Formula; Space group; Case; expt.; Functional; Remark; Result
Cu2Sn4CdCaO8; I4mm, tetragonal; -; -; PBE+D3(BJ); -; highest Gamma-point phonon wavenumber of the calculated cell 546.5 cm^-1
Mo6Li2P3Cl3; Pm, monoclinic; free-standing 2D crystal, 1 monolayer; -; PBE+D3(BJ); doubtful; cleavage energy 0.43 J m⁻²
NiPt2Fe; Pmmm, orthorhombic; (110) facet, 4.3 Å thick film; -; DFT-PBEsol; -; "average distance from each atom to its closest neighbor 2.544 Å; vertical distance between the film's topmost and bottommost nuclei 2.115 Å; minimum atomic pair distance r_min 2.542 Å"
K2TeO3 (potassium tellurite); P-3, trigonal; -; a = 6.279, c = 7.069 Å (diffraction); DFT (r2SCAN); -; "a-axis length 6.292 Å; lattice parameter c 7.032 Å; density ρ 3.496 g/cm3; average distance from each atom to its closest neighbor 2.162 Å; average bond length from K to its 6 closest atoms 2.824 Å"
rock-salt zirconium mononitride; Fm-3m, cubic; phosphorus on the nitrogen site, 1 of 16 replaced; -; DFT-PBEsol; -; density of states N(E) averaged over approximately EF ± 0.4 eV 0.319 states/eV per atom
Y2Al5In; I4/mmm; -; -; DFT (r2SCAN); -; bulk modulus B0 77 GPa
Pd2Pt2GeSi; Cm, monoclinic; antimony on the silicon site (next to 4 Pd and 4 Pt), 1 of 6 replaced; -; DFT (r2SCAN); -; density of states N(E) averaged over approximately EF ± 0.4 eV 0.274 states/eV per atom
Cu3PS4; Pmn21; -; -; PBE+D3(BJ); -; calculated band gap 0.86 eV
PdCo2Fe3; Cmmm, orthorhombic; (100) facet, 8.0 Å thick film; -; DFT-PBE; -; surface energy σ 1.93 J m⁻²
Mg2SSe; R3m, rhombohedral; (11-20) facet, 6.2 Å thick film; -; HSE06@PBE; -; calculated min. direct gap 3.675 eV
TaPb2ScO6; Amm2, orthorhombic; neutral oxygen-site vacancy (next to 2 Sc), vs. pure elements, 30 atoms/cell; -; DFT-PBEsol; -; formation energy 4.84 eV
Si5Ge3Sn2; R3m, rhombohedral; -; -; PET-OMat-S (machine-learned potential); -; E_f 0.10 eV/atom
wurtzite indium(III) phosphide; P6_3mc, hexagonal; -; "InP (F-43m): density = 4.81 g/cm³; InP (P63mc): a = 4.142, c = 6.801 Å (nanostructure, X-ray diffraction)"; DFT-PBEsol; -; "a-axis length 4.149 Å; lattice parameter c 6.811 Å; density ρ 4.768 g/cm3; average distance from each atom to its closest neighbor 2.543 Å; minimum atomic pair distance r_min 2.543 Å"
HfZrTiN3; P3m1; -; -; optB88-vdW; doubtful: it includes the strain energy of another functional's geometry; E_f -2.02 eV/atom
SnGe2N4; I-42d; -; -; DFT-PBE; -; volume per atom 13.0 Å³/atom
Al2AsSb; R3m, rhombohedral; -; -; DFT-PBEsol; -; hole conductivity effective mass (directional harmonic mean) 0.169 m₀
LaAgOS (lanthanum silver oxysulfide); P4/nmm, tetragonal; (100) facet, 8.2 Å thick film; -; DFT-PBE; -; surface energy σ 0.75 J m⁻²
ZrHf2S6; C2/m, monoclinic; -; -; DFT (LDA); -; hole conductivity effective mass (directional harmonic mean) 0.550 m₀
AlGaSe3; Cc, monoclinic; (010) facet, 6.8 Å thick film; -; PET-OMat-S (machine-learned potential); -; surface energy σ 0.09 J m⁻²
MgTiAgTl; -; (110) film, about 10 Å thick, with Ga for the outermost Tl; -; DFT (r2SCAN); doubtful; vacuum work function 4.00 eV
Mg4CdO5; Immm; -; -; DFT-PBE; -; "a-axis length 3.070 Å; length of lattice vector b 4.407 Å; lattice parameter c 15.55 Å; density ρ 4.573 g/cm3; average distance from each atom to its closest neighbor 2.120 Å; average bond length from Cd to its 6 closest atoms 2.297 Å"
PtPd3Ni2Si3; Amm2; -; -; DFT-PBEsol; -; volume per atom 13.0 Å³/atom
ε-gallium(II) telluride; -; free-standing 2D crystal, number of layers: 2; GaTe (C2/m): ionisation energy = 4.95 eV; DFT-PBE; -; VBM depth below vacuum 4.88 eV
SiGe5C2; P-42m; In substituting for Ge (next to 4 Ge), 1 in 20; -; DFT-PBE; -; "a-axis length 5.101 Å; lattice parameter c 5.370 Å; average bond length at the dopant site (4 nearest neighbors) 2.525 Å; volumetric strain based on volume per atom 1.317 %"